rhombohedral CrMnGaC (R3m) / PBE / maximum local moment m_max 1.73 μ_B / magnetization 0.51 T / abs(P(EF)) 100 % / magnetic energy difference ΔE = E_other − EFM (lowest-energy other order) 42 meV per magnetic atom
cubic Pa2CuSn6 (Fm-3m) / r2SCAN / maximum local moment m_max 1.17 μ_B / magnetization 0.00 T / abs(P(EF)) 0.0 % / magnetic energy difference ΔE = E_other − EFM (lowest-energy other order) -45 meV per magnetic atom
rhombohedral Li3Co5O8 (R-3m) / r2SCAN / maximum local moment m_max 2.48 μ_B / magnetization 0.00 T
monoclinic CuF2 (P21/c) / r2SCAN / maximum local moment m_max 0.74 μ_B / magnetization 0.00 T / magnetic energy difference ΔE = E_other − EFM (lowest-energy other order) -26.9 meV per magnetic atom; vs experimental value: ordered moment = 0.75 μB (monoclinic distorted rutile, for Cu, neutron powder diffraction)
orthorhombic Mn3O5 (Cmcm) / r²SCAN+U / maximum local moment m_max 3.28 μ_B / magnetization 1.45 T / abs(P(EF)) 100 % / magnetic energy difference ΔE = E_other − EFM (lowest-energy other order) 36.4 meV per magnetic atom
orthorhombic CrVO4 (Cmcm) / PBE / maximum local moment m_max 2.24 μ_B / magnetization 0.00 T / magnetic energy difference ΔE = E_other − EFM (lowest-energy other order) -32 meV per magnetic atom; vs experimental value: ordered moment = 2.1 μB (powder, for Cr, 4.2 K, low-resolution neutron diffraction)
orthorhombic ScFeH3 (Cmcm) / r2SCAN / maximum local moment m_max 1.07 μ_B / magnetization 0.00 T / abs(P(EF)) 0.0 % / magnetic energy difference ΔE = E_other − EFM (lowest-energy other order) -9 meV per magnetic atom
monoclinic K2CuFeCl6 (C2/m) / r²SCAN+rVV10 / maximum local moment m_max 3.79 μ_B / magnetization 0.00 T / abs(P(EF)) 0.0 % / magnetic energy difference ΔE = E_other − EFM (lowest-energy other order) -67 meV per magnetic atom
orthorhombic CsMnFeTe3 (C222_1) / r²SCAN+rVV10 / maximum local moment m_max 3.96 μ_B / magnetization 0.00 T / magnetic energy difference ΔE = E_other − EFM (lowest-energy other order) -364 meV per magnetic atom
monoclinic Cs3NiF6 (C2/m) / r²SCAN+U (remark: the magnetic order is undecided) / maximum local moment m_max 0.91 μ_B / magnetization 0.06 T / magnetic energy difference ΔE = E_other − EFM (lowest-energy other order) 0.0 meV per magnetic atom
orthorhombic Sr2CoO4 (Ama2) / r2SCAN / maximum local moment m_max 2.94 μ_B / magnetization 0.00 T / magnetic energy difference ΔE = E_other − EFM (lowest-energy other order) -5 meV per magnetic atom
cubic Y2C (Fd-3m) / r²SCAN+rVV10 / maximum local moment m_max 0.04 μ_B / magnetization 0.08 T / abs(P(EF)) 12 % / magnetic energy difference ΔE = E_other − EFM (lowest-energy other order) 11 meV per magnetic atom